Calculated properties

B1WC run on Mg₂SiO₄ (magnesium orthosilicate) in I4̄2d finished: calculated smallest direct gap = 6.074 eV; vs measured: Mg2SiO4 (forsterite, Pnma): optical gap 7.5 eV (single crystal, onset of absorption, possibly excitonic, band gap may be higher, optical transmission)
DD-RSH-CAM run on MgCd2STe2 in P3m1 finished: calculated smallest direct gap = 1.987 eV
r2SCAN meta-GGA run on PbSn2Te3 in P-3m1 finished: calculated smallest direct gap = 0.441 eV
HSE06 hybrid DFT run on Cs₂SnBrCl₃I₂ in Fmm2, +1% biaxial strain in the (100) plane finished: calculated smallest direct gap = 1.889 eV
r2SCAN meta-GGA run on SrGa₂P₂ in P6₃/mmc finished: calculated smallest direct gap = 0.860 eV
r²SCAN+D3(BJ) run on Sb4Se4TeS in P2/m, -1.5% biaxial strain in the (001) plane, other dimensions held finished: calculated smallest direct gap = 0.188 eV
RS-DDH run on In₂AlP₂As in P3m1, +1% biaxial strain in the (0001) plane finished: calculated smallest direct gap = 1.466 eV
SCAN run on GaAlBSb₃ in C222₁ finished: calculated smallest direct gap = 0.689 eV
HSE06 hybrid DFT run on FrKF2 in R-3m, -3.6% biaxial strain in the (0001) plane finished: calculated smallest direct gap = 7.173 eV
CAM-B3LYP run on TiSnPtS₆ in P3m1, +1.8% shear strain between [1-100] and [11-20] finished: calculated smallest direct gap = 3.710 eV
HSEsol run on MgSnPAs in I212121 finished: calculated smallest direct gap = 1.584 eV
PBEsol+D3(BJ) run on BaMg₂SbBi in P3m1 finished: calculated smallest direct gap = 1.131 eV
rVV10 run on Sn₃SSe₅ in R3, +2.4% shear strain between [1-100] and [11-20] finished: calculated smallest direct gap = 0.433 eV; vs measured: unstrained Sn3SSe5 (alloy, P-3m1): optical gap 1.41 eV (300 K, piezoreflectance)
LAK run on ordered In₀.₅Al₀.₅P in I4̄2d, +3% biaxial strain in the (001) plane, other dimensions held finished: calculated smallest direct gap = 2.125 eV; vs measured: In0.5Al0.5P (alloy, F-43m): smallest direct gap 2.61 eV (film, 6e+17 carriers per cm³, p-type cladding layer in laser structure, photoreflectance)
r²SCAN+D3(BJ)+SOC run on AuCOBr in Pmn2₁, on the lattice of CuCOBr finished: calculated smallest direct gap = 2.813 eV
HSE06 hybrid DFT run on ordered AlP₀.₄As₀.₆ in I4̄m2 finished: calculated smallest direct gap = 2.272 eV
B1WC run on LiVTe₂ in P6₃/mmc, +2% biaxial strain in the (0001) plane, other dimensions held finished: calculated smallest direct gap = 1.078 eV, energy relative to the unstrained cell = 6.885 meV/atom, mean in-plane stress, positive in tension = 2.840 GPa
HSE06 hybrid DFT run on PdSeO₄ (palladium selenate) in C2/c, +3.6% uniaxial strain along [100] finished: calculated smallest direct gap = 3.495 eV
DSH run on CsLaTe₂ in R3m, +2.4% uniaxial strain along [11-20], other dimensions held finished: calculated smallest direct gap = 3.413 eV
HSE06 hybrid DFT run on wurtzite beryllium sulphide, at 16 GPa finished: calculated smallest direct gap = 6.310 eV
HISS run on KLiCu2Br4 in I222, +1% uniaxial strain along [010] finished: calculated smallest direct gap = 5.086 eV
HSE06 hybrid DFT run on Sr₂LaTaO₆ in C2/m, on the lattice of Ba2LaTaO6 finished: calculated smallest direct gap = 5.254 eV
r2SCAN meta-GGA run on Sr₄SbPBr₂ in I4̄m2, at 4 GPa finished: calculated smallest direct gap = 1.129 eV
r²SCANh run on Ag4S3O3 in P1, +1% biaxial strain in the (100) plane (remark: doubtful) finished: calculated smallest direct gap = 0.832 eV